DFT results

Compound & Symmetry & System & measured & Method & Remark & Result \\
\hline
fluorite-type Al2Cu & Fm-3m & (110) surface, 4.1 Å film & bulk Al2Cu (Al2Cu type, I4/mcm): band gap 0 eV (a metal, no gap) & GGA-PBEsol & - & calculated Eg 0.00 eV \\
monoclinic InAlO3 & C2/m, #12 & - & - & MACE-MPA-0 (machine-learned potential) & - & G_VRH 64.92 GPa; polycrystalline Young's modulus (Hill) 168.9 GPa; Poisson's ratio νH in the Hill approximation 0.301; longitudinal sound velocity vl (polycrystalline) 6.639 km/s; speed of sound (shear waves, polycrystal) 3.542 km/s; elastic Debye temperature θD 512.0 K \\
Cu3Au-type Ag3Au & - & - & - & EAM (force field) & - & volume per atom 16.8 Å³ per atom \\
trigonal K2Sn2AsSb & P3m1, #156 & - & - & GGA-PBE & - & bulk modulus B 22 GPa \\
orthorhombic ordered Mg0.25Zn0.75O & Amm2, #38 & - & - & rigid-ion Morse (force field) & - & volume per atom 12.3 Å³ per atom \\
trigonal ordered In0.5Al0.5N & P3m1, #156 & neutral N monovacancy (V_N) (site 5 of 6), 36-atom simulation cell & In0.5Al0.5N (alloy, wurtzite, P63mc): optical gap 2.56 eV (film, sputtered on sapphire, degenerate n-type 10^20-10^21 cm-3, Burstein-Moss shifted) & GGA-PBE & - & calculated largest eigenvalue gap in the neighborhood of the Fermi level 0.585 eV; calculated E_LUMO − E_HOMO 0.000 eV \\
monoclinic In4GaAs3Sb2 & Cm, #8 & - & - & GGA-PBE & - & volume per atom 31.0 Å³ per atom \\
filled skutterudite EuRu4P12 & - & Rh-on-Ru substitution (Rh_Ru), 1 of 8 replaced & - & DFT-LDA & - & unit-cell parameter a 7.972 angstrom; ⟨d⟩ from the doped site to its 6 NNs 2.343 angstrom; volumetric strain based on volume per atom 0.058 % \\
tetragonal cadmium(II) chloride & P-4m2, #115 & - & - & PBE+D3(BJ) & - & electron effective mass m* 0.38 m₀ \\
WMoSe3Te & P3m1 & neutral Se-on-Mo antisite, 24-atom cell & - & HSE03 & doubtful: the step to a band edge, which was taken from another method's bands, may not hold here & calculated largest eigenvalue gap in the neighborhood of the Fermi level 0.495 eV; calculated E_LUMO − E_HOMO 0.182 eV \\
monoclinic ordered Hf0.25Ti0.75Si & Pm, #6 & - & - & LDA+SOC & - & density of states within about 0.4 eV of the Fermi energy 0.398 states/eV per atom \\
triclinic Si2GeN4 & P1, #1 & Ga-on-Ge substitution (Ga_Ge) (site 2 of 4), 1 of 4 replaced & - & AM05 & doubtful: the moment doesn't fit the electron count, so bands are partly filled on this k-mesh & net μ_spin per cell 0.506 Bohr magnetons; maximum spin magnetic moment on a single atom 0.103 Bohr magnetons \\
2H-tantalum(IV) sulfide & - & two-dimensional crystal, 5 monolayers & - & PBE+D3(BJ) & - & density of states within about 0.2 eV of the Fermi energy 0.745 states/eV per atom \\
trigonal ordered ZnS0.5Se0.5 & P3m1, #156 & In-on-Zn substitution (In_Zn) (next to 1 S and 3 Se), 1 of 18 replaced & - & BLYP & doubtful: it includes the strain energy of another functional's geometry & substitution energy 1.42 eV \\
ZnTe & F-43m & Sb substituting for Te, 1 in 16 & undoped ZnTe (F-43m): band gap 2.26 eV (298 K) & GGA-PBE & - & calculated largest eigenvalue gap in the neighborhood of the Fermi level 0.994 eV; calculated E_LUMO − E_HOMO 0.000 eV \\
monoclinic Ta3S5Te & Cm, #8 & two-dimensional crystal, 1-layer-thick film & - & PBE+D3(BJ) & - & energy of cleavage 0.49 J/m^2 \\
WRh3 & P63/mmc & neutral W vacancy, under +1% of biaxial strain in the (0001) plane, 24-atom cell, Rh-rich & - & AM05 & doubtful: it includes the strain energy of another functional's geometry & defect formation energy 2.49 eV \\
Hg5S2Se2Te & Imm2 & (100) surface, 6.5 Å film & - & GGA-PBE & doubtful: it includes the strain energy of another functional's geometry & specific surface energy 0.15 J/m^2 \\
tetragonal nickel(II) selenide & P4/nmm, #129 & - & NiSe (phase not stated): density 7.2 g/cm³ (300 K) & PBE+D3(BJ) & - & unit-cell parameter a 3.592 angstrom; cell parameter along the c axis 5.168 angstrom; crystallographic density Dx 6.856 g/cm3; mean distance to the closest neighbouring atom 2.357 angstrom; average interlayer distance d 5.168 angstrom \\
Pb4Se3S & Pm-3m & - & - & GGA-PBEsol & - & bulk modulus B 52 GPa \\
AuAlC2N4 & C2/m & - & - & GGA-PBE & - & calculated Eg 2.07 eV \\
monoclinic ordered GaSe0.875S0.125 & Cm, #8 & two-dimensional crystal, 1-layer-thick film & - & PBE+D3(BJ) & - & E_form -0.53 eV per atom \\
t-zirconium oxide & - & P-on-O substitution (P_O), 1 of 16 replaced & - & GGA-PBEsol & - & cell parameter along the c axis 5.293 angstrom; ⟨d⟩ from the doped site to its 2 NNs 2.369 angstrom; volumetric strain based on volume per atom 8.106 % \\
trigonal TiPtSe2Te2 & P-3m1, #164 & Al-on-Pt substitution (Al_Pt), 1 of 4 replaced & - & MACE-MPA-0 (machine-learned potential) & doubtful: it includes the strain energy of another functional's geometry & substitution energy 0.03 eV \\
monoclinic La3Al11 & C2/m, #12 & neutral La monovacancy (V_La) (site 2 of 2), 28-atom simulation cell & - & r²SCAN+D3(BJ) & - & density of states within about 0.4 eV of the Fermi energy 0.342 states/eV per atom \\
monoclinic HfZr2Ti3N6 & Cm, #8 & - & - & GGA-PBEsol & - & density of states within about 0.4 eV of the Fermi energy 0.374 states/eV per atom \\
orthorhombic ZrMoS4 & Pmmn, #59 & two-dimensional crystal, 2 monolayers & - & PBE+D3(BJ) & - & mean distance to the closest neighbouring atom 2.446 angstrom; thickness between the outermost atoms 9.160 angstrom; average interlayer distance d 5.954 angstrom \\
trigonal ZrTiS2Se2 & P-3m1, #164 & neutral antisite S on the Se sublattice (S_Se), 24 atoms per supercell, pure elements as reference & - & PBE+D3(BJ) & - & defect formation energy -0.39 eV \\
orthorhombic TiNiSi2 & Pmn21, #31 & - & - & GGA-PBE & - & density of states within about 0.2 eV of the Fermi energy 0.356 states/eV per atom \\
hexagonal ordered Ge1.5Si1.5N4 & P-6, #174 & C-on-N substitution (C_N) (next to 3 Ge), 1 of 16 replaced & - & MS2 & - & net μ_spin per cell 1 Bohr magnetons; maximum spin magnetic moment on a single atom 0.246 Bohr magnetons \\
2H-tungsten disulphide & - & two-dimensional crystal, 4 monolayers & WS2 (R3m): ionisation energy 5.74 eV (film, 1 layer) & vdW-DF-cx & - & IP 5.31 eV \\
hexagonal titanium monoarsenide & P63/mmc, #194 & Hf-on-Ti substitution (Hf_Ti), 1 of 16 replaced & - & RPBE & doubtful: it includes the strain energy of another functional's geometry & substitution energy -0.12 eV \\